{"compound": "(100) ordered Sn0.5Si0.5O2 surface", "space_group": "Pmn21", "system": "film thickness 4.4 Å", "method": "TPSS", "remark": "doubtful: it includes the strain energy of another functional's geometry", "specific surface energy [J/m²]": 1.59}
{"compound": "NbHfS4", "space_group": "P-3m1", "method": "PBE+D3(BJ)", "mean density of states in a window of roughly ±0.4 eV centred on E_F [states/eV per atom]": 0.343}
{"compound": "AlGaO3", "space_group": "R32", "system": "neutral V_Ga, 40 atoms per supercell", "method": "HSEsol", "calculated width of the largest electronic gap close to E_F [eV]": 3.711, "calculated E_LUMO − E_HOMO [eV]": 1.264, "total magnetic moment per cell [μ_B]": 3, "largest atomic spin magnetic moment [μ_B]": 0.591, "measured": "AlGaO3 (alloy, R-3c): band gap 6.45 eV (film, XPS energy-loss onset)"}
{"compound": "Be4NiSi", "space_group": "F-43m", "system": "Al substituting for Be, 1 in 16", "method": "GGA-PBEsol", "remark": "doubtful", "ΔE_sub [eV]": 1.57}